{"compound": "PaGeTe", "space_group": "#129", "method": "r²SCAN", "magnetization M [μB/atom]": 0.0}
{"compound": "Na2SeO4", "space_group": "Fddd", "method": "r²SCAN", "magnetization M [μB/atom]": 0.0}
{"compound": "TlBeAsS3", "space_group": "#64", "method": "r2SCAN+rVV10", "E_form [eV per atom]": -0.6}
{"compound": "Pr4O4Se3", "space_group": "#38", "method": "HSE", "remark": "4f levels left out", "computed bandgap [eV]": 2.3, "measured": "band gap 1.9 eV (powder, diffuse reflectance)"}
{"compound": "indium(I) tetrafluoroborate", "space_group": "#62", "method": "r2SCAN+rVV10", "calculated density [g/cc]": 3.78, "cohesive energy per atom [eV per atom]": 4.82}
{"compound": "NaCl-type cerium nitride", "method": "r2SCAN+rVV10", "maximum magnetic moment on an individual atom [Bohr magnetons]": 0.56, "μ_0M_s [T]": 0.24, "Fermi-level spin polarization magnitude [%]": 64, "energetic preference for ferromagnetism over the lowest-lying alternative ordering [meV per magnetic atom]": 5}
{"compound": "Th3Si (110) surface", "space_group": "#221", "method": "GGA-PBE", "vacuum work function [eV]": 2.9}
{"compound": "indium-doped Si–5% Ge alloy grown at 580 °C with a dopant concentration of 10^16.1 cm⁻³", "method": "VASP (PBEsol)", "remark": "in holes, at the solubility limit", "common logarithm of the doping limit per cubic centimetre": 16.28}
{"compound": "ZrSiS4 (01-1) surface", "space_group": "#2", "method": "r2SCAN+rVV10", "surface formation energy [J/m^2]": 0.3}
{"compound": "BaGa", "space_group": "#63", "method": "GGA-PBE", "cell volume per atom [Å³ per atom]": 36}
{"compound": "RbLuZnTe3", "space_group": "Cmcm", "system": "interstitial H", "method": "the study of a defect (r2SCAN+rVV10, against HSE06's band edges)", "defect formation energy at mid-gap under the most favorable growth conditions [eV]": 1.93, "defect formation energy of interstitial hydrogen in the +1 charge state for EF at the top of the valence band [eV]": 1.20}
{"compound": "YTaON2", "space_group": "#9", "method": "HSE", "computed bandgap [eV]": 3.3, "measured": "YTaON2 (alloy, Pnma): band gap 2.1 eV (diffuse reflectance)"}
{"compound": "KZrTe2", "space_group": "R-3m", "system": "(01-12) surface", "method": "r2SCAN+rVV10", "surface formation energy [J/m^2]": 0.5}
{"compound": "MoS2:P (15% WS2, [P] = 10^19.7 cm⁻³, growth temperature 650 °C, anion share 0.7)", "method": "VASP (PBEsol with hybrid band edges)", "remark": "in holes, at the solubility limit", "common logarithm of the doping limit per cubic centimetre": 15.73}
{"compound": "Si-face 3C-SiC(111) terminated with 2/3 H and 1/3 As under +1% strain", "method": "VASP (HSE06)", "surface ionization potential [eV]": 6.46}
{"compound": "PdPtCu (013) surface", "space_group": "#10", "method": "r²SCAN", "vacuum work function [eV]": 5.2}
{"compound": "CsBaAu4 (10-12) surface", "space_group": "#191", "method": "r²SCAN", "surface formation energy [J/m^2]": 0.4}
{"compound": "potassium hexachloroplumbate", "space_group": "#225", "method": "r2SCAN+rVV10", "magnetization M [μB/atom]": 0.0}
{"compound": "GaAs doped with germanium to a concentration of 1.5×10¹⁴ cm⁻³ at a strain of +0.4%", "method": "VASP (r2SCAN)", "remark": "the next with an even envelope", "energy separation to the next level [meV]": 16.3}
{"compound": "Ca2P2S6", "space_group": "#14", "method": "r²SCAN", "calculated density [g/cc]": 2.50, "energy above the lowest-energy combination of other phases [meV/atom]": -126, "cohesive energy per atom [eV per atom]": 4.11}
{"compound": "Nb3Os2CuSn3", "space_group": "#44", "method": "HSE", "computed bandgap [eV]": 0.6}
{"compound": "Y3Cu4Si4", "space_group": "#71", "method": "r²SCAN", "cell volume per atom [Å³ per atom]": 17}
{"compound": "BaLu2O4", "space_group": "Fd-3m", "method": "DFT-LDA", "magnetization M [μB/atom]": 0.0}
{"compound": "CsSi3P3", "space_group": "#10", "method": "HSE", "computed bandgap [eV]": 1.8}